According to MEAM (force field), rocksalt titanium mononitride ([111] axis strained uniaxially by -2%) has an atomic volume of 9.5 Å3/atom. Experimentally, unstrained TiN (Fm-3m) has a volume of 9.51 Å³/atom (diffraction).
At the PET-OMat-S (machine-learned potential) level, tetragonal Al2 Ga1 P3 [I-4m2] shows an atomic volume of 20.9 Å3/atom.
At the PET-OMAD-S (machine-learned potential) level, rocksalt magnesium sulphide [Fm-3m] shows an atomic volume of 17.4 Å3/atom. Experimentally, it has a volume of 17.61 Å³/atom (diffraction).
According to PBEsol, trigonal Au1 Cu1 Pd2 Sn1 [P3m1] has a DOS near E_F (about ±0.2 eV) of 0.442 states/eV per atom, a c11 of 172.1 GPa, a c12 of 127.8 GPa, a c13 of 93.83 GPa, a c33 of 230.5 GPa and a c44 of -2.77 GPa.
At the PET-OMat-S (machine-learned potential) level, rhombohedral B1 In1 P1 Sb1 [R3m] (under biaxial strain of +1.5% in the (0001) plane) shows a ΔE vs. the undeformed cell of 4.520 meV per atom and a half-trace of the in-plane stress tensor (compression negative) of 2.078 GPa.
According to r2SCAN, cubic niobium monoselenide [Pm-3m] has an atomic volume of 21.3 Å3/atom.
At the AM05 level, L12 trinickel silicide (at p = 3 GPa) shows an atomic volume of 10.2 Å3/atom.
At the r2SCAN level, InSn [P4/mmm] shows an atomic volume of 26.9 Å3/atom.
At the PBEsol level, zinc-blende AlAs [F-43m] (-1% uniaxial strain along [001]) shows a Hill-averaged Poisson ratio of 0.271, a polycrystalline longitudinal sound velocity of 5.833 km/s, a transverse elastic wave velocity in the polycrystal of 3.268 km/s and a Debye characteristic temperature from elastic data of 381.8 K. Experimentally, unstrained AlAs (F-43m) has a longitudinal speed of sound of 5.7 km/s (approximate, derived from GaAs/AlAs superlattice line frequencies with elastic model, along growth axis, Raman folded acoustic phonons). Experimentally, unstrained AlAs (cubic, F-43m) has a Debye temperature of 417 K (300 K). Experimentally, unstrained AlAs (zincblende, F-43m) has a Poisson's ratio of 0.3.
According to PBEsol, orthorhombic In3 N1 P2 [Imm2] has a D_calc of 5.382 g cm⁻³, an average nearest-neighbor distance of 2.298 Å, a cell length a of 3.936 Å, a cell parameter along the b axis of 11.91 Å, a lattice parameter c of 5.536 Å and an average first-shell bond length around the In site of 2.321 Å.
According to PBE+D3(BJ), tetragonal Al1 Ga1 N2 [P-4m2] has an atomic volume of 11.0 Å3/atom.
At the r2SCAN level, trigonal Cu1 Ga2 [P-3m1] shows a D_calc of 7.539 g cm⁻³, an average nearest-neighbor distance of 2.544 Å, a cell length a of 2.937 Å, a lattice parameter c of 5.985 Å and an average distance from the Ga site to its 12 nearest neighbors of 2.797 Å.
At the HSE06@PBE level, trigonal Be1 S2 Se1 Zn2 [P3m1] shows a computed direct band gap of 3.128 eV.
According to PET-OMat-S (machine-learned potential), diamond (carbon) has an average κ_L at 300 K of 2163 W/m·K and a directionally averaged lattice thermal conductivity at 300 K without isotope scattering of 3047 W/m·K. Experiment gives it a thermal conductivity of 2000 W/(m K) (diamond, 293 K).
According to PBEsol, cubic tantalum monocarbide (under biaxial strain of -0.8% in the (001) plane) has a bulk resistivity × MFP, basal plane of 6.772 10⁻¹⁶ Ω m², a ρλ figure of merit for c-axis transport of 6.915 10⁻¹⁶ Ω m², a ΔE vs. the undeformed cell of 3.595 meV per atom and a half-trace of the in-plane stress tensor (compression negative) of -6.897 GPa.
At the MACE-MPA-0 (machine-learned potential) level, zincblende gallium(III) phosphide (at p = 1.5 GPa) shows an atomic volume of 20.5 Å3/atom. In the lab, GaP (F-43m) at ambient pressure shows a volume of 20.24 Å³/atom (diffraction).
According to SCAN, wurtzite cadmium sulphide [P63mc] has a hole effective mass (harmonic mean over directions) of 0.391 m₀. As measured, it has a hole mass of 0.8 m_e (wurtzite).
At the MACE-MPA-0 (machine-learned potential) level, fluorite-type cobalt disilicide [Fm-3m] shows a lowest q = 0 optical phonon frequency ν_opt (minus sign if imaginary) of 314.4 cm-1.
At the PET-OMAD-S (machine-learned potential) level, vacancy-ordered double perovskite Cs2SnCl6 [Fm-3m] (at 6 GPa) shows an average κ_L at 300 K of 1.678 W/m·K and a directionally averaged lattice thermal conductivity at 300 K without isotope scattering of 1.694 W/m·K.
According to r2SCAN, hexagonal C2 Si1 W1 [P63mc] has an atomic volume of 11.6 Å3/atom.
According to LDA, tetragonal Pb1 S2 Sc1 [P4/mmm] has an atomic volume of 20.9 Å3/atom.
At the SCAN level, trigonal Au3 Cs1 Te2 [P-3m1] shows a conduction-band effective mass of 0.29 m₀.
At the PBEsol level, rhombohedral Ga1 N4 Sc1 Y2 [R-3m] (same cell size and shape as ScIn2GaN4) shows a computed direct band gap of 1.156 eV.
At the r2SCAN level, trigonal Al2 La1 Sb2 [P-3m1] (same cell size and shape as LaAl2Ge2) shows an average nearest-neighbor distance of 2.655 Å and an average distance from the Sb site to its 4 nearest neighbors of 2.564 Å.
According to PBE, rocksalt lutetium monosulfide (under biaxial strain of -0.75% in the (001) plane) has a computed energy band gap of 0.00 eV.
According to r2SCAN, tetragonal Al3 Ru2 [I4/mmm] has an enthalpy of formation of -0.77 eV per atom.
At the r2SCAN level, rocksalt lanthanum monotelluride [Fm-3m] (at p = 3 GPa) (remark: doubtful) shows a dimensionless electron–phonon coupling λ_el-ph of 0.467.
At the r2SCAN level, A15 V3Ge [Pm-3n] shows an atomic volume of 13.3 Å3/atom. As measured, V3Ge (Pm-3n) has a volume of 13.69 Å³/atom (diffraction).
At the PET-OMat-S (machine-learned potential) level, rocksalt calcium sulphide (under biaxial strain of -0.8% in the (111) plane) shows an average κ_L at 300 K of 24.58 W/m·K, a basal-plane (⊥ c) lattice thermal conductivity at T = 300 K of 24.62 W/m·K, a c-axis κ_lat at 300 K of 24.49 W/m·K and a directionally averaged lattice thermal conductivity at 300 K without isotope scattering of 26.42 W/m·K.
At the PBEsol level, brizziite (sodium antimonate) (remark: without LO-TO splitting) shows a highest optical phonon frequency at Γ of 642 cm-1.
According to PBEsol, Zr3TiNi4Sn4 [P-43m] has an enthalpy of formation of -0.70 eV per atom.
At the PBEsol level, hexagonal Co6 Nb1 Ta1 [P-6m2] shows a DOS near E_F (about ±0.2 eV) of 0.919 states/eV per atom.